Calculated properties

trigonal ZrSnS$_4$ (P3m1, no. 156), applied [1$\bar{1}$00]–[0001] shear of +3%; PET-OMat-S+D3(BJ) (machine-learned potential); strain-induced change in total energy 0.483 meV per atom; σ$_{shear}$ 0.236 GPa
rock-salt CsCl (Fm-3m); GGA-PBEsol; m$_e$* 0.40 m0
trigonal Ge$_2$Si (P3m1, no. 156), uniaxial strain ∥ [11$\bar{2}$0]: -1%; GGA-PBEsol; strain-induced change in total energy 1.010 meV per atom; axial stress under uniaxial loading (tensile positive) -1.386 GPa
tetragonal La$_2$NiTi$_3$O$_{10}$ (I$\bar{4}$m2, no. 119); SevenNet-0 (machine-learned potential); mean atomic volume 12.5 Å^3/atom
tetragonal SrCaIrO$_4$ (I4mm, no. 107); GGA-PBE; ΔE$_f$ -1.92 eV atom⁻¹
InSbTe$_3$, two-dimensional crystal, -1.5% in-plane biaxial strain; GGA-PBE; strain-induced change in total energy 3.842 meV per atom; average in-plane stress σ$_{2D}$ (+ tensile, − compressive) -1.162 N/m
trigonal PtPd$_2$ (P$\bar{3}$m1, no. 164), at the lattice parameters of PtNi$_2$; LAK; density of states within about 0.2 eV of the Fermi energy 1.281 states/eV per atom; mean Fermi velocity ⟨v$_F$⟩ 4.260 10⁵ m/s
trigonal Hf$_2$Ta (P$\bar{3}$m1, no. 164), at 1 GPa; GGA-PBEsol; density of states within about 0.2 eV of the Fermi energy 1.362 states/eV per atom
w-InN; DFT-LDA; mean atomic volume 15.0 Å^3/atom [measured: volume 15.39 Å³/atom (diffraction)]
orthorhombic Hf$_4$ZrCN$_4$ (Imm2, no. 44), (001) in-plane biaxial strain of -1.6%; r²SCAN; longest C–X distance (X = first-shell neighbor) 2.288 Å; lattice strain perpendicular to the (001) planes 1.052 %
T′-Sm$_2$CuO$_4$ (I4/mmm, no. 139), at the lattice parameters of Pr$_2$CuO$_4$; GGA-PBEsol; total magnetic moment per atom 1.40 Bohr magnetons per atom
trigonal SiGe (P3m1, no. 156), (10$\bar{1}$0) in-plane biaxial strain of +2%; Tersoff (force field); strain-induced change in total energy 9.407 meV per atom; average in-plane stress (tensile positive) 3.445 GPa
monoclinic Hf$_2$Sn$_2$S$_7$Se (Cm, no. 8); mBJ; m$_e$* 0.28 m0
orthorhombic ScGaO$_3$ (Pnma, no. 62); r2SCAN+rVV10 (remark: doubtful); reciprocal of the direction-averaged inverse hole effective mass 1.420 m0
orthorhombic KNbO$_3$; GGA-PBE; energy relative to the P4mm phase -2.00 meV per atom
monoclinic Ta$_2$Nb$_4$C$_3$ (C2/m, no. 12), C2/m ordered phase, 39% dissimilar pairs; MACE-MPA-0 (machine-learned potential); ΔE$_f$ -0.56 eV atom⁻¹
tetragonal BaPb$_2$Sn$_3$O$_9$ (P4/mmm, no. 123), (001) in-plane biaxial strain of +2%; GGA-PBE; lattice strain perpendicular to the (001) planes -1.216 %
trigonal HfSnS$_2$Se$_2$ (P3m1, no. 156), uniaxial strain ∥ [11$\bar{2}$0]: -2.25%; HSE; theoretical E$_g$ 1.18 eV
alpha-cristobalite SiO$_2$; GGA-PBEsol (remark: doubtful: it includes the strain energy of another functional's geometry); ΔE$_f$ -2.88 eV atom⁻¹ [measured: formation enthalpy -907.8 kJ/mol (alpha cristobalite, 298 K)]
monoclinic In$_2$GaAl$_3$As$_6$ (Cm, no. 8); DFT-LDA; theoretical minimum vertical band gap 0.757 eV
tetragonal LaScAl$_2$O$_6$ (I$\bar{4}$2m, no. 121), at 1.5 GPa; r²SCAN; mean atomic volume 10.1 Å^3/atom
W2Mo2S7Te (P3m1); PBE+D3(BJ); bulk modulus K 63 GPa
tetragonal FeCoPtNi$_5$ (P4/mmm, no. 123), uniaxial strain ∥ [110]: +2.4%; GGA-PBE; total magnetic moment per atom 1.03 Bohr magnetons per atom
tetragonal SiZr$_2$TiO$_8$ (P$\bar{4}$m2, no. 115); r²SCAN (remark: doubtful); reciprocal of the direction-averaged inverse hole effective mass 1.277 m0